Simulation summary

| crystal | symmetry | case | functional | remark | result | measured |
|---|---|---|---|---|---|---|
| nickel oxide (NiO) | Fm-3m, no. 225 | (001) surface plane, 6.1 Å film | DFT (PBEsol) | not the ground state; doubtful | near-E_F spin polarization -30.68 %; largest on-site spin moment 1.119 μB | - |
| HfNW | P31m, no. 157 | point defect B_N (site 2 of 2), 1 in 9 | DFT (LDA) | - | DOS within ~0.4 eV of E_F 0.322 states/eV per atom | - |
| L12 AuCu3(111) surface | Pm-3m, no. 221 | 11.0 Å film | DFT (PBE) | - | E_vac − E_F 4.9 eV | - |
| Ge2HfO8Si | P2, no. 3 | neutral point defect V_Ge (site 2 of 2), 24-atom cell, from the pure elements | DFT (PBE) | - | formation energy E_f 9.8 eV | - |
| GePdPt7Si7 | Pm, no. 6 | neutral point defect V_Si (site 4 of 5), 32-atom cell, from the pure elements | rev-vdW-DF2 | doubtful: it includes the strain energy of another functional's geometry | formation energy E_f 1.0 eV | - |
| CoNiSi4(11-20) surface | R-3m, no. 166 | 5.7 Å film | DFT (LDA) | - | E_vac − E_F 5.1 eV | - |
| ordered Zr0.5Ti0.5Si(100) surface | Pmn21, no. 31 | 3.7 Å film | DFT (r2SCAN) | - | DOS within ~0.2 eV of E_F 0.596 states/eV per atom | - |
| tetragonal silver gallium sulfide(110) surface | - | 8.2 Å film | DFT (r2SCAN) | - | electron affinity 4.1 eV | - |
| Sn2BiNbO6 | R3 | sheet, 1 layer | rev-vdW-DF2 | - | hole effective mass (harmonic mean over directions) 1.889 mₑ | - |
| MnP-type NiSi | Pnma | (100) surface, 7.8 Å film | DFT (PBE) | - | mean nearest-neighbour distance 2.286 angstrom; vertical distance between the film's topmost and bottommost nuclei 6.857 angstrom; closest atom–atom distance 2.249 angstrom | - |
| tellurium-I | - | - | r2SCAN+D3(BJ) | - | calculated energy separation between the highest filled and lowest empty states 0.128 eV | - |
| Al2GaP3(100) surface | I-4m2, no. 119 | 3.9 Å film | HSE06@PBE | - | IP 6.4 eV | - |
| NbO4V(100) surface | I-4m2, no. 119 | 5.8 Å film | DFT (PBEsol) | - | DOS within ~0.2 eV of E_F 0.325 states/eV per atom; near-E_F spin polarization 38.92 %; largest on-site spin moment 0.976 μB | - |
| As2BaCoCu(100) surface | I-4m2, no. 119 | 8.3 Å film | PW91 | doubtful: it includes the strain energy of another functional's geometry | surface energy 0.8 J/m^2 | - |
| AlInO4Zn | Imma, no. 74 | point defect Cd_In, 1 in 4 | r2SCAN+rVV10 | doubtful: it includes the strain energy of another functional's geometry | substitution energy 3.2 eV | - |
| ordered MoS0.5Se1.5 | P2/m, no. 10 | - | DFT (PBE) | - | calculated lowest direct bandgap 1.127 eV | - |
| CoGePtSi | P4mm, no. 99 | - | vdW-DF-C09 | doubtful | DOS within ~0.2 eV of E_F 0.552 states/eV per atom | - |
| Cd2MgZnS3Te | Pm | neutral Cd vacancy (next to 3 S and 1 Te), 32-atom cell | DFT (PBEsol) | doubtful | net spin magnetization integrated over the cell 0.332 μB; largest on-site spin moment 0.071 μB | - |
| O7Sc2SiTi | Cm, no. 8 | - | DFT (PBE) | - | closest atom–atom distance 1.636 angstrom | - |
| BaZn2P2 | I4/mmm | - | AM05 | doubtful: it includes the strain energy of another functional's geometry | ΔE_f -0.7 eV/atom | - |
| Co2RhRu2(11-20) surface | R3m, no. 160 | 5.2 Å film | DFT (r2SCAN) | doubtful: it includes the strain energy of another functional's geometry | surface energy 2.6 J/m^2 | - |
| CoNi2Si6 | I4/mmm, no. 139 | - | PW91 | doubtful: it includes the strain energy of another functional's geometry | ΔE_f -0.4 eV/atom | - |
| SrCaTi2O6 | Fm-3m | - | DFT (LDA) | doubtful: the cell and its end members may not have kept one structure | excess enthalpy over a mechanical mixture of Pm-3m SrTiO3 and Pm-3m CaTiO3 2.754 meV atom⁻¹ | - |
| ordered Mg0.25Zn0.75O | Amm2, no. 38 | - | DFT (PBE) | - | calculated widest band gap in the vicinity of the Fermi level 1.262 eV; calculated energy separation between the highest filled and lowest empty states 1.262 eV | Mg0.25Zn0.75O (alloy, wurtzite, P63mc): band gap = 3.8 eV (film, 300 K, optical absorption) |